r²SCAN predicts that tetragonal SrMg2Ag4 [#139] (uniaxial strain ε = +3% along [110]) has an energy relative to the unstrained structure of 4.109 meV per atom and a uniaxial stress (tension positive) of 2.034 GPa.

GGA-PBEsol predicts that WSi4C5 [R3m] has a volume of 10.8 A^3/atom.

LDA predicts that tetragonal BaAgPO4 [#113] has an effective mass of electrons of 0.57 m_0.

GGA-PBEsol predicts that GaB2NP2 [P3m1] has a lowest optical phonon frequency at Γ (imaginary shown as negative) of 139.8 cm-1.

SevenNet-l3i5 (machine-learned potential) predicts that rhombohedral KInSe2 [#166] has a volume of 28.2 A^3/atom. As measured, KInSe2 (C2/c) has a volume of 31.17 Å³/atom (diffraction).

MS2 predicts that tetragonal Pb3CdSe4 [#123] (remark: doubtful: it includes the strain energy of another functional's geometry) has an enthalpy of formation of -0.49 eV/atom.

MACE-MPA-0 (machine-learned potential) gives tetragonal Hg2Mg3S4Se [#119] a volume of 25.6 A^3/atom.

r²SCAN gives NiAs-type MgTe [P63/mmc] (+0.5% uniaxial strain along [1-100]) a directionally averaged hole effective mass (harmonic mean) of 0.344 m_0, an energy relative to the unstrained structure of 0.133 meV per atom and a uniaxial stress (tension positive) of 0.331 GPa.

r²SCAN gives monoclinic SnCdSSe [#10] (-2.4% (001) biaxial strain) (remark: doubtful: differences from other cells or methods may come from unequal k-meshes, smearings or other settings) a R at 589 nm of 48.05 %, a real part of the complex refractive index at 589 nm of 3.956 and an extinction coefficient k at 589 nm of 2.428.

vdW-DF3-opt1 predicts that trigonal TlGaSTe [#156] has a volume of 28.5 A^3/atom.

OFR2 predicts that orthorhombic Zn2SeTe [#59] has a volume of 20.5 A^3/atom.

GGA-PBEsol predicts that cubic NaAgF3 [#221] has an enthalpy of formation of -1.68 eV/atom.

SevenNet-0 (machine-learned potential) predicts that rhombohedral BaSrSbI [#160] (remark: without LO-TO splitting) has a highest phonon wavenumber at q = 0 (without LO–TO splitting) of 121 cm-1.

vdW-DF-C09 gives VSe2 [P-3m1] (no spin) (remark: doubtful: it includes the strain energy of another functional's geometry) a ΔE with respect to the FM-initialized state of 6.59 meV per V atom.

PET-MAD-S 1.6 (machine-learned potential) gives hexagonal Cs4Rb2SbP [#187] (cell parameters taken from Cs4K2SbP) a c44 of 5.73 GPa, an isotropic Poisson ratio (VRH) of 0.311, an aggregate compressional wave velocity VP of 2.322 km s⁻¹, an aggregate shear-wave velocity VS of 1.216 km s⁻¹ and a Debye temperature from elastic constants of 112.5 K.

MACE-MPA-0 (machine-learned potential) predicts that monoclinic Rb2NbBr6 [#12] has a modulus of rigidity (Hill average) of 3.01 GPa, a VRH Young's modulus of 7.97 GPa, an isotropic Poisson ratio (VRH) of 0.325, an aggregate compressional wave velocity VP of 1.733 km s⁻¹, an aggregate shear-wave velocity VS of 0.882 km s⁻¹ and a Debye temperature from elastic constants of 89.56 K.